Ir3 Mg1 (space group Imm2, #44), -0.75% equibiaxial strain in (001); DFT-LDA; computed band gap: 0.00 eV
Cr1 Mo1 Ta4 Ti4 (space group P1̄, #2), -3.6% equibiaxial strain in (001); HSE12; computed band gap: 0.00 eV
Cu2 O2 Sr1 (space group I4₁/amd, #141), uniaxial [110] strain of +1.6%; DFT (PBEsol); computed band gap: 1.65 eV; vs expt.: unstrained Cu2 O2 Sr1 (I41/amd): band gap = 3.3 eV
MnP-type VS, +0.75% shear, axes [001] and [100]; HISS; computed band gap: 0.00 eV
As2 Sr3 (space group P3̄m1, #164); vdW-DF3-opt2; computed band gap: 0.63 eV
palmierite-type Ba₃Nb₂O₈; DFT-LDA; computed band gap: 4.42 eV
ZnP2 (space group Pna21), on the lattice of HgP2; r2SCAN meta-GGA; computed band gap: 1.69 eV; vs expt.: unstrained ZnP2 (β): band gap = 1.6 eV (single crystal, direct, forbidden transition, E perpendicular to c, optical absorption)
PbHg5S2Te4 (space group P3m1); AM05+U; computed band gap: 0.00 eV
Al1 Si1 Te3 (space group P3̄1m, #162); DFT-LDA; computed band gap: 1.01 eV
ordered In₀.₈Al₀.₂P (space group I4̄m2, #119); r2SCAN meta-GGA; computed band gap: 1.45 eV; vs expt.: In0.8Al0.2P (P63mc): band gap = 1.8 eV (nanostructure, 300 K, broad cathodoluminescence peak assigned to the shell)
In1 N4 Sc2 Y1 (space group P4/mmm, #123); HSE06 hybrid DFT; computed band gap: 1.20 eV
Hg2 S3 Se3 Zn4 (space group P3m1, #156), uniaxial [0001] strain of -1%; DD-r2SCANH; computed band gap: 1.78 eV
Cu1 Mg1 P1 (space group P4/nmm, #129); DFT (PBEsol) (remark: doubtful: the gap is so narrow that the bands may be crossed or inverted); computed band gap: 0.09 eV
In1 Pt2 (space group P1̄, #2); HSEsol; computed band gap: 0.00 eV
La2 N2 Zn1 (space group I4/mmm, #139); TASK; computed band gap: 0.00 eV
V3Ag (space group Pm-3n); PBEsol+DMFT; computed band gap: 0.00 eV